At the SCAN level, magnesium bromide [P-3m1] shows a calculated least direct gap of 5.23 eV. Experiment gives it a band gap of 8.2 eV.
At the r2SCAN+D4 level, 1T-titanium diselenide (remark: without LO-TO splitting) shows a top optical phonon of 301 cm-1.
According to HSE06+D3, beta-beryllium iodide has a calculated least direct gap of 4.70 eV.
At the HSE06+D3 level, willemite-type zinc germanate shows an energy of formation of -1.66 eV/atom.
At the r²SCAN level, tetragonal ADA (ammonium dihydrogen arsenate) shows a cohesive energy of 3.66 eV per atom.
At the G0W0@PBE level, perovskite KTO (with r2SCAN cell and atomic positions) shows a calculated band gap of 3.70 eV. Experiment gives it a band gap of 3.6 eV (powder, diffuse reflectance absorption spectroscopy).
At the r2SCAN, corrected for spin-orbit coupling level, Br1 In1 Sb2 Se4 [C2/m] shows a calculated band gap of 1.27 eV. When it is measured, the band gap is 1.35 eV (UV-vis diffuse reflectance).
At the r2SCAN+rVV10 with independent particles and G0W0's gap level, chalcopyrite zinc tin antimonide (after r2SCAN+rVV10 structural relaxation) shows an electronic permittivity of 16.2.
According to rVV10, In1 K1 Se2 [C2/c] (remark: it relaxed far from the starting structure) has a volume of 32.4 Å³/atom. As measured, it has a volume of 31.17 Å³/atom (diffraction).
At the vdW-DF2 level, magnesite (magnesium carbonate) shows an energy of formation of -2.24 eV/atom. In experiments on it, the formation enthalpy is -1095.8 kJ/mol, or -2.2714 eV/atom (298 K).
At the vdW-DF3-opt2 level, Nb1 Ni2 Sn1 [Fm-3m] shows a lattice constant a of 6.157 Å. When Nb1 Ni2 Sn1 (Fm-3m) is measured, a = 6.179 Å (experimental value quoted from Wernick 1983).
According to DD-r2SCANH with spin-orbit coupling, monoclinic hafnia (with r2SCAN cell and atomic positions) has a calculated band gap of 6.54 eV. In the lab, HfO2 (P21/c) shows a band gap of 5.8 eV (monoclinic).
At the revPBE level, C40 CrSi2 [P6222] shows an energy of formation of -0.33 eV/atom. In experiments on it, the formation enthalpy is -80 kJ/mol, or -0.276 eV/atom (298 K).
At the HSE06+D3 level, BiMn2O5 [Pbam] (remark: in its own antiferromagnetic order) shows a net moment of 0.00 μB/atom.
At the PBEsol, harmonic, on the crystal relaxed again in that level, 1T-vanadium diselenide (remark: without LO-TO splitting) shows a top optical phonon of 361 cm-1.
According to MS2, alpha-lanthanum sesquisulfide has a lattice constant a of 7.578 Å, a lattice constant b of 4.144 Å and a lattice constant c of 15.829 Å. In experiments on it, a = 7.66, b = 4.22, c = 15.95 Å (diffraction, on the paper's own axes).
At the PBE level, Ba4Ru3O10 [Cmce] shows an energy of formation of -1.92 eV/atom.
According to HSE06+D3, FeSb2O4 [P42/mbc] (remark: D3 may have made this false) has an energy of formation of -1.39 eV/atom.
At the HSE06 level, RbBiGeS4 [P21/c] shows a lattice constant a of 6.705 Å, a lattice constant b of 7.001 Å, a lattice constant c of 18.233 Å and a cell angle β of 107.85 degrees.
At the rev-vdW-DF2 level, B1 titanium carbide shows a lattice constant a of 4.317 Å. Experiment gives TiC (Fm-3m) a = 4.332 Å (NaCl type).
According to optB88-vdW, Li2 Mo1 O6 Te1 [P21/c] has a lattice constant a of 5.383 Å, a lattice constant b of 13.129 Å, a lattice constant c of 8.458 Å and a cell angle β of 124.84 degrees.
According to r2SCAN+D3, α-boron suboxide has an elastic constant C33 of 489 GPa, an elastic constant C44 of 189 GPa and an elastic constant C66 of 247 GPa.
According to rVV10, rock salt silver chloride has a bulk modulus of 51 GPa. As measured, it has a bulk modulus of 44.03 GPa.
At the r2SCAN+D4 level, thallium(I) oxide [R-3m] shows an energy of formation of -0.68 eV/atom. Measurements on it find a formation enthalpy of -42.5 kcal/mol, or -0.614 eV/atom (298 K).